DFT results

At the rev-vdW-DF2 level, ordered W0.25Mo0.75Te2 (space group Imm2) shows a cell volume per atom of 25.4 Å3/atom.
At the r²SCAN level, cubic barium silicide shows a cell volume per atom of 25.5 Å3/atom. As measured, BaSi2 (P-3m1) has a volume of 25.20 Å³/atom (diffraction).
According to r²SCAN, Li3Ag3Sn2 (space group Pmm2) (-1% biaxial strain in the (001) plane) has an average DOS within approximately ±0.2 eV of the Fermi level of 0.253 states/eV per atom, an E(ε) − E(0) of 1.110 meV per atom and a direction-averaged in-plane stress σip (positive for tension) of -0.992 GPa.
At the HSEsol level, lead zirconate titanate 50/50 (Pb2ZrTiO6) (space group P4mm) shows a computed min. direct gap of 3.785 eV.
According to r²SCAN, La2FeAlO6 (space group Fm-3m) (at 7.5 GPa) has a largest local magnetic moment (spin contribution) of 3.882 Bohr magnetons.
According to PET-OMAD-S (machine-learned potential), WMoP2As2 (space group Cm) has a Voigt–Reuss–Hill shear modulus of 101.5 GPa, an aggregate Young's modulus Y (VRH) of 253.7 GPa, a ν_VRH of 0.250, an isotropic aggregate VP of 5.910 km s⁻¹, a polycrystalline shear wave velocity of 3.413 km s⁻¹ and a θD^el of 451.4 K.
According to PBE, ordered CdS0.8Te0.2 (space group I-4m2) has a D_calc of 4.863 g/cm3, a nearest-neighbor distance averaged over all atoms of 2.607 Å, an a of 4.304 Å, a unit-cell parameter c of 30.16 Å and an average distance from the Cd site to its 4 nearest neighbors of 2.630 Å.
At the PBE level, Pb6C5Ge (space group Cm) shows a first-shell ⟨d⟩ at the Pb site of 2.350 Å.
At the MACE-MPA-0 (machine-learned potential) level, hafnium orthosilicate (HfSiO4) (space group I41md) shows a cell volume per atom of 10.3 Å3/atom. When HfSiO4 (I41/amd) is measured, the volume is 10.73 Å³/atom (diffraction).
According to PBE, a sheet of ordered In0.5Ga0.5Se (remark: without LO-TO splitting) has an ω_max(Γ) of 261 cm^-1.
At the PBEsol level, rock-salt InSe (space group Fm-3m) shows an elastic stiffness constant C44 of 13.05 GPa.
According to MEAM (force field), PtCu (space group P-6m2) has a total energy with respect to the Cmmm structure of -115.0 meV per atom.